Calculated properties

r2SCAN+rVV10 run on monoclinic InAsTe₃ (P2₁/m) finished: atomic volume = 30 Å3/atom
r²SCAN run on trigonal ordered TaGe₁.₅Si₀.₅ (P3₁12) finished: mean energy for a set of vacant lattice sites = 1.12 eV
r2SCAN+rVV10 run on orthorhombic MgCO₃ (Cmcm) finished: ΔE vs. competing phases = 43 meV atom⁻¹
r2SCAN+rVV10 run on hexagonal Pb₂Sc₅Hf₂N₆ (P6₃/mmc) finished: volumetric mass density = 8.33 g/cm3, cohesive energy E_c = 6.39 eV atom⁻¹, density of states at the Fermi energy = 0.288 per eV per atom
r²SCAN run on monoclinic Ga₃Al₅Ge₆SiAs₉(010) surface (Cm) finished: r2SCAN molecular adsorption energy of NH₃ = -1.64 eV
r²SCAN run on monoclinic Y₂Cr₂C₃ (C2/m) finished: bulk modulus K = 131 GPa
r2SCAN+rVV10 run on cubic NaMg₄Te₄I (P2₁3) finished: net magnetic moment μ = 0.0 μB/atom
r2SCAN+rVV10 run on spinel ZnSc₂Se₄ finished: calculated bandgap = 0.5 eV [experimental value: band gap = 1.35 eV (powder, diffuse reflectance)]
r2SCAN+rVV10 run on monoclinic HgCd₂Te₃ (Cc), neutral missing Te atom (v(Te)) finished: total magnetic moment difference (cell with one vacancy minus perfect cell) = 0.00 μ_B
r2SCAN with the RPA's correction run on rhombohedral Mo₃C₂ (R-3c), neutral missing Mo atom (v(Mo)) finished: RPA-corrected E_f(V_X) for the least electronegative element X = 2.34 eV
r2SCAN+D4 run on orthorhombic BiSe(151) surface (Cmcm) finished: surface formation energy = 0.1 J/m²
r²SCAN run on TbBeP (P63/mmc) finished: bulk modulus K = 115 GPa
HSE run on beta-Ga2O3 (C2/m) finished: HSE06 Fermi surface complexity factor for electrons = 1, HSE06 conduction-band effective mass in the light-mass direction = 0.27 m_0, HSE06 electron effective mass along the heaviest direction = 0.28 m_0, assured Fermi surface complexity factor for electrons from HSE06 = 1, assured electron density-of-states effective mass (HSE06) = 0.27 m_0, minimum direct CB1–CB2 splitting near the CBM (HSE06, up to 5 eV) = 3.39 eV
r²SCAN run on half-Heusler LiMgSb finished: shear modulus of elasticity = 29 GPa, elastic modulus (E) = 71 GPa
r2SCAN+rVV10 run on orthorhombic ordered Sr₀.₅Ca₀.₅Te₀.₅Se₀.₅ (Pmmn) finished: shear modulus of elasticity = 29 GPa, elastic modulus (E) = 71 GPa
r²SCAN run on cubic LaCu₃Ga₂Rh₂O₁₂ (Pn-3) finished: ΔH_f = -1.5 eV atom⁻¹